Calculated properties

Within r²SCAN, Cu3Ge5P6 (I-43m) is found to have a mean atomic volume of 18 A^3/atom. LiMnCoSb (F$\bar{4}$3m, #216) was studied in r²SCAN, where its mean atomic volume equals 14 A^3/atom. Within r²SCAN, La$_8$Mg$_2$N$_9$ (R$\bar{3}$m, #166) is found to have a mean atomic volume of 18 A^3/atom. Within r²SCAN, ordered Ga$_{0.5}$Al$_{0.5}$F$_2$ (Cc, #9) is found to have a mean atomic volume of 13 A^3/atom. Within r²SCANh, LaBiTc$_2$O$_{10}$ (P1, #1) is found to have a mean atomic volume of 16 A^3/atom. TaMo3 (Imma) was studied in r²SCAN, where its mean atomic volume equals 16 A^3/atom. Within optB86b-vdW, GeSe (Pbam) is found to have a mean atomic volume of 24 A^3/atom. As measured, GeSe (Pnma) has a volume of 22.57 Å³/atom (diffraction). Al3B19N16 (P-3m1) was studied in r²SCAN, where its mean atomic volume equals 10 A^3/atom. HfTiTe (P4/nmm, #129) was studied in r²SCAN+D4, where its mean atomic volume equals 23 A^3/atom. Within r²SCAN+U, GeV$_2$O$_6$ (P$\bar{1}$, #2) is found to have a mean atomic volume of 10 A^3/atom. Within r²SCAN, Ba2PtIrO6 (C2/m) is found to have a mean atomic volume of 15 A^3/atom. Within r²SCAN, Bi$_2$Mg$_4$O$_9$ (P$\bar{3}$c1, #165) is found to have a mean atomic volume of 11 A^3/atom. FeCo$_6$Pt$_3$ (C2/m, #12) was studied in r²SCAN, where its mean atomic volume equals 12 A^3/atom. Within r²SCAN, CsCl-type HfPt is found to have a mean atomic volume of 18 A^3/atom. As measured, it has a volume of 16.85 Å³/atom (diffraction). HfTe (P$\bar{6}$m2, #187) was studied in r²SCAN+rVV10, where its mean atomic volume equals 23 A^3/atom. Within HSE06, MgHfTeO$_6$ (P312, #149) is found to have a mean atomic volume of 11 A^3/atom.